DFT results

Calculations on ScSb3Se4Te2 (R3m) (+0.5% biaxial strain in the (0001) plane) with PBE+D3(BJ) yield an a-axis lattice constant of 4.067 angstrom, a c-axis lattice parameter of 57.34 angstrom, a calculated density of 5.952 g/cm^3, a mean NN distance of 2.857 angstrom, a distance from antimony to the closest atom in its first coordination shell of 2.791 angstrom and a maximum distance from Sb to its first-shell neighbors of 3.051 angstrom.

Calculations on Pb6SSe3Te2 (Pm) (+3% strain applied along the [001] axis) with GGA-PBEsol yield an a-axis lattice constant of 7.498 angstrom, a unit cell dimension b of 4.327 angstrom, a c-axis lattice parameter of 11.03 angstrom, a calculated density of 8.201 g/cm^3, a mean NN distance of 3.047 angstrom and a distance from selenium to the closest atom in its first coordination shell of 3.040 angstrom.

Calculations on HfSiO4 (P21) with GGA-PBEsol yield an a-axis lattice constant of 7.921 angstrom, a unit cell dimension b of 7.947 angstrom, a c-axis lattice parameter of 7.922 angstrom, a calculated density of 3.604 g/cm^3, a mean NN distance of 1.723 angstrom and a lattice angle β of the conventional cell of 90.44 °. Experiment gives HfSiO4 (hafnon, zircon type, I41/amd) a density of 6.976 g/cm³ (from X-ray cell).

Calculations on GeSiC2 (P-6m2) (at 4 GPa) with rev-vdW-DF2 yield an a-axis lattice constant of 3.154 angstrom, a c-axis lattice parameter of 6.309 angstrom, a calculated density of 3.811 g/cm^3, a mean NN distance of 1.821 angstrom, a distance from germanium to the closest atom in its first coordination shell of 1.821 angstrom and a maximum distance from Ge to its first-shell neighbors of 1.821 angstrom.

Calculations on Sb2Te3 (R-3m) with PBE+D3(BJ) yield an a-axis lattice constant of 4.278 angstrom, a c-axis lattice parameter of 29.79 angstrom, a calculated density of 6.610 g/cm^3 and a mean NN distance of 3.035 angstrom. In experiments on it, a = 4.26, c = 30.5 Å (Bi2Te3 type) and the density is 6.505 g/cm³ (trigonal).

Calculations on T2-MgAl2C2 (P-3m1) with GGA-PBEsol yield an a-axis lattice constant of 3.376 angstrom, a c-axis lattice parameter of 5.770 angstrom, a calculated density of 2.983 g/cm^3, a mean NN distance of 2.102 angstrom, a distance from magnesium to the closest atom in its first coordination shell of 2.492 angstrom and a maximum distance from Mg to its first-shell neighbors of 2.806 angstrom. Experiment gives MgAl2C2 (P-3m1) a = 3.377, c = 5.807 Å (single crystal, single-crystal X-ray diffraction).

With r²SCAN, we obtain for Y2InGaS6 (P-6m2) (at 6 GPa) an a-axis lattice constant of 4.137 angstrom, a c-axis lattice parameter of 14.98 angstrom, a calculated density of 4.149 g/cm^3, a mean NN distance of 2.473 angstrom, a distance from sulfur to the closest atom in its first coordination shell of 2.338 angstrom and a maximum distance from S to its first-shell neighbors of 2.727 angstrom.

Calculations on TiTaNbCo9 (P4mm) with GGA-PBE yield an a-axis lattice constant of 3.615 angstrom, a c-axis lattice parameter of 10.82 angstrom, a calculated density of 10.01 g/cm^3, a mean NN distance of 2.541 angstrom, a distance from cobalt to the closest atom in its first coordination shell of 2.525 angstrom and a maximum distance from Co to its first-shell neighbors of 2.577 angstrom.

With GGA-PBEsol, we obtain for InGaN2 (Cm) (-1% strain applied along the [010] axis) an a-axis lattice constant of 22.69 angstrom, a unit cell dimension b of 3.316 angstrom, a c-axis lattice parameter of 5.853 angstrom, a calculated density of 6.637 g/cm^3, a mean NN distance of 2.000 angstrom and a distance from nitrogen to the closest atom in its first coordination shell of 1.916 angstrom.

With GGA-PBE, we obtain for Co2Ge (Pnma) (-0.75% strain applied along the [100] axis) an a-axis lattice constant of 5.000 angstrom, a unit cell dimension b of 3.843 angstrom, a c-axis lattice parameter of 7.227 angstrom, a calculated density of 9.112 g/cm^3, a mean NN distance of 2.375 angstrom and a distance from cobalt to the closest atom in its first coordination shell of 2.355 angstrom. In the lab, Co2Ge (orthorhombic Co2Si-type, Pnma) shows a = 5.02, b = 3.82, c = 7.26 Å (XRD, on the paper's own axes). In the lab, unstrained Co2Ge (hexagonal, P63/mmc) shows a density of 8.91 g/cm³ (theoretical).

Calculations on Ta2NbSbO10 (Pm) with GGA-PBE yield an a-axis lattice constant of 3.893 angstrom, a unit cell dimension b of 3.877 angstrom, a c-axis lattice parameter of 13.13 angstrom, a calculated density of 6.171 g/cm^3, a mean NN distance of 1.920 angstrom and a lattice angle β of the conventional cell of 90.04 °.

With GGA-PBE, we obtain for CsHSO4 (P21/c) (-1% biaxial strain in the (100) plane) an a-axis lattice constant of 8.435 angstrom, a unit cell dimension b of 5.925 angstrom, a c-axis lattice parameter of 11.20 angstrom, a calculated density of 3.137 g/cm^3, a mean NN distance of 1.585 angstrom and a distance from oxygen to the closest atom in its first coordination shell of 1.030 angstrom. In experiments on CsHSO4 (P21/c), a = 7.781, b = 8.147, c = 7.722 Å (single crystal, single-crystal X-ray diffraction, on the paper's own axes). In experiments on unstrained CsHSO4 (P21/c), the density is 3.352 g/cm³ (289 K).

With rev-vdW-DF2, we obtain for WO2Cl2 (Pmc21) (-3% uniaxial strain along [100]) an a-axis lattice constant of 7.762 angstrom, a unit cell dimension b of 3.873 angstrom, a c-axis lattice parameter of 7.675 angstrom, a calculated density of 4.127 g/cm^3, a mean NN distance of 1.993 angstrom and a distance from tungsten to the closest atom in its first coordination shell of 1.784 angstrom. Experimentally, unstrained WO2Cl2 (orthorhombic) has a density of 4.67 g/cm³ (298 K).

Calculations on Hf2Zr2NbC3N2 (Imm2) (-3% biaxial strain in the (100) plane) with r²SCAN yield an a-axis lattice constant of 3.314 angstrom, a unit cell dimension b of 4.433 angstrom, a c-axis lattice parameter of 15.74 angstrom, a calculated density of 10.00 g/cm^3, a mean NN distance of 2.217 angstrom and a distance from nitrogen to the closest atom in its first coordination shell of 2.216 angstrom.

With PBE+D3(BJ), we obtain for Hf3V2Se8Te2 (P3m1) an a-axis lattice constant of 3.625 angstrom, a c-axis lattice parameter of 30.09 angstrom, a calculated density of 7.393 g/cm^3, a mean NN distance of 2.626 angstrom, a distance from vanadium to the closest atom in its first coordination shell of 2.532 angstrom and a maximum distance from V to its first-shell neighbors of 2.541 angstrom.

Calculations on LuScMn2O6 (P-3m1) with GGA-PBEsol yield an a-axis lattice constant of 3.407 angstrom, a c-axis lattice parameter of 11.24 angstrom, a calculated density of 6.255 g/cm^3 and a mean NN distance of 1.955 angstrom.